Crystal & Symmetry & System & Theory & Result & measured \\
\hline
monoclinic Ga$_{6}$Sr$_{5}$O$_{14}$ & P2$_{1}$/c & - & G0W0 from r²SCAN & calculated excess of the least direct gap over the band gap by G0W0, before the exciton 0.02 eV & - \\
rhombohedral Y$_{4}$AsS$_{3}$ & R$\bar{3}$m & - & r²SCAN & volume 22.0 Å³ per atom & - \\
L21 GaFeCo$_{2}$ & - & - & r²SCAN+DMFT at 600 K with a fixed double counting, paramagnetic & paramagnet's gap by DMFT 0.0 eV; largest instantaneous local moment along one axis by DMFT 2.82 μB; paramagnet's largest lasting local moment along one axis by DMFT 2.60 μB & band gap 0 eV (metallic, no gap) \\
triclinic VAgCl$_{5}$ & P$\bar{1}$ & - & r²SCAN & net magnetic moment 0.14 μB per atom & - \\
rhombohedral InCdAsS & R3m & - & AFQMC on cohesion (with the RPA's size correction) & cohesive energy by AFQMC 2.971 eV per atom; share of the cohesive energy that comes from correlation 45 % & - \\
monoclinic MnLiO$_{4}$ & P2$_{1}$/c & - & r²SCAN+rVV10 & density 3.00 g/cm³; energy above competing phases 168 meV/atom; cohesive energy 4.27 eV/atom & - \\
cubic Ga$_{2}$V$_{3}$N & P4$_{1}$32 & - & r²SCAN & bulk modulus 215 GPa & - \\
orthorhombic IrSbS & Pca2$_{1}$ & - & r²SCAN+rVV10 & density 10.36 g/cm³; energy above competing phases -117 meV/atom; cohesive energy 5.09 eV/atom & IrSbS (pyrite type, P213): density 10.45 g/cm³ (298 K, ordered, X-ray density) \\
L10 PtNi(1 0 0) surface & - & - & r²SCAN & surface energy 2.26 J/m² & - \\
Ba2InNbO6 & Fm-3m & - & r²SCAN & formation energy -2.90 eV per atom & - \\
trigonal Bi$_{2}$Sr$_{5}$Se$_{2}$S$_{6}$ & P$\bar{3}$m1 & - & AMSET (on r²SCAN's bands) & mobility of electrons in the cell 28.8 cm²/(V s); mobility of holes in the cell 14.1 cm²/(V s) & - \\
Ta2WRe & Fm-3m & - & the RPA on formation and cohesion (on r²SCAN's orbitals) & cohesive energy by the RPA 8.41 eV per atom; formation energy by the RPA -0.297 eV per atom & - \\
tetragonal SnAlAgTe$_{4}$ & I$\bar{4}$ & - & PBEsol & shear modulus 15 GPa; Young's modulus 38 GPa & - \\
rhombohedral NbTa$_{2}$Ti$_{2}$C$_{5}$ & R3m & - & r²SCAN+DMFT at 600 K with a fixed double counting, paramagnetic & paramagnet's gap by DMFT 0.0 eV; mass enhancement by DMFT 1.00; electronic heat capacity coefficient γ by DMFT, per formula unit 7.4 mJ/(mol K²); largest instantaneous local moment along one axis by DMFT 1.64 μB; paramagnet's largest lasting local moment along one axis by DMFT 0.10 μB & - \\
cubic TiNi$_{2}$O$_{4}$ & Fd$\bar{3}$m & - & r²SCAN+U & net magnetic moment 0.57 μB per atom & - \\
hexagonal V$_{3}$Ta$_{2}$Si & P6$_{3}$/mmc & - & r²SCAN & shear modulus 77 GPa; Young's modulus 205 GPa & - \\
rhombohedral BiLa$_{3}$O$_{6}$ & R$\bar{3}$ & - & HSE06 & calculated least direct gap 3.97 eV & - \\
Mg2Pt4Si3 & Cmce & (150) surface & r²SCAN & surface energy 1.26 J/m² & - \\
tetragonal Mo$_{2}$NbO$_{6}$ & P4$_{2}$/mnm & - & r²SCAN & density 6.11 g/cm³; energy above competing phases 54 meV/atom; cohesive energy 6.16 eV/atom & - \\
cubic Fe$_{4}$MnZnO$_{8}$ & F$\bar{4}$3m & - & r²SCANh & band gap by r2SCANh 1.51 eV; excess of the least direct gap over the band gap by r2SCANh 0.00 eV & - \\
hexagonal Mn$_{5}$Ge$_{3}$ & P6$_{3}$/mcm & - & r²SCAN & volume 14.0 Å³ per atom & - \\
tetragonal TaTi$_{4}$N$_{4}$ & I4/m & - & r²SCAN & shear modulus 160 GPa; Young's modulus 401 GPa & - \\
ScNi3 & Pm-3m & (210) surface & r²SCAN & work function 3.89 eV & - \\
BeGeP2 & I-42d & (102) surface & r²SCAN & surface energy 1.18 J/m² & - \\